Simulation summary

Crystal & Symmetry & System & experiment & Method & Remark & Volume [Å³ per atom] \\
\hline
2H-tantalum disulfide & - & - & volume 19.18 Å³/atom (diffraction) & LDA & - & 18.3 \\
C8H24Al2N2 & P21/c & - & volume 9.71 Å³/atom (293 K, diffraction) & vdW-DF3-opt1 & - & 8.5 \\
Se3Ta2 & P21/m & (100)-plane biaxial strain: -1.5% & - & r²SCAN & - & 19.9 \\
CsRbPdSi2 & P3m1 & - & - & r²SCAN & - & 43.1 \\
Br2Li4O & I4/mmm & - & - & r²SCAN-L & doubtful: the cell isn't fully relaxed & 14.8 \\
AgNa2S6Tl3 & C2/m & (001)-plane biaxial strain: +1.5% & - & SCAN+rVV10 & - & 21.6 \\
AgC2CuN2O2 & P-1 & P-1 atomic arrangement with 0% mixed pairs & - & r²SCAN+D3(BJ) & - & 11.8 \\
ScCu7O12 & Im-3 & -1.5% biaxial strain in the (110) plane & - & SevenNet-l3i5 (machine-learned potential) & - & 9.5 \\